Simulation summary

inverse Heusler Fe2CoSi (space group F-43m) by optPBE-vdW -> net magnetic moment 1.24 μB/atom; vs experimental value: saturation moment per atom = 1.3 μB (polycrystal, 1.8 K, SQUID magnetometry)